{"compound": "enargite Cu3AsS4", "method": "DFT-PBE", "mean atomic volume [Å3/atom]": 19, "lab value": "volume = 18.27 Å³/atom (diffraction)"}
{"compound": "Y2Mg6S9", "space_group": "P-31m", "method": "DFT-PBE", "E_f [eV/atom]": -1.6}
{"compound": "NaInSn", "space_group": "Pnma", "method": "DFT-r2SCAN", "magnetic moment [μB per atom]": 0.0}
{"compound": "EuGaF5", "space_group": "P21", "method": "the Hubbard-I limit (on PBEsol, with multiplets scaled to measurement)", "valence state of the f-block ion (Hubbard-I limit)": 2}
{"compound": "corundum-type Cr2O3", "method": "r²SCAN+U", "shear modulus G [GPa]": 120, "modulus of elasticity [GPa]": 308, "lab value": "shear modulus = 129 GPa, Young's modulus = 276 GPa (probably elevated)"}
{"compound": "CrAsS4", "space_group": "P2/m", "method": "DFT-PBE", "mean atomic volume [Å3/atom]": 23}
{"compound": "Li4CoFe3O8", "space_group": "C2/m", "method": "r²SCAN+U", "mean atomic volume [Å3/atom]": 9}
{"compound": "Li5NdCu2", "space_group": "Cmcm", "method": "DFT-r2SCAN", "E_f [eV/atom]": 0.0}
{"compound": "SmBS3", "space_group": "Pna21", "method": "DFT-PBE", "remark": "4f levels left out", "calculated band gap [eV]": 2.3}
{"compound": "GdBi3O6", "space_group": "C2/m", "method": "r²SCAN+rVV10", "magnetic moment [μB per atom]": 0.0}
{"compound": "Co3ReO6", "space_group": "P-1", "method": "r²SCAN+U", "density ρ [g/cm^3]": 6.92, "E_compound − E_competing phases [meV per atom]": 66}
{"compound": "Ba2LaNbO6", "space_group": "C2/m", "method": "r²SCANh", "mean atomic volume [Å3/atom]": 16, "lab value": "volume = 15.61 Å³/atom (300 K, diffraction)"}
{"compound": "Bi2SnO5", "space_group": "C2/c", "method": "DFT-r2SCAN", "density ρ [g/cm^3]": 8.54, "E_coh [eV/atom]": 4.15}
{"compound": "K3PrO3", "space_group": "C2/m", "method": "DFT-r2SCAN", "mean atomic volume [Å3/atom]": 23}
{"compound": "AlPO4", "space_group": "Amm2", "method": "DFT-PBE", "magnetic moment [μB per atom]": 0.0}
{"compound": "WRePt2", "space_group": "Cmcm", "method": "DFT-r2SCAN", "bulk modulus [GPa]": 335}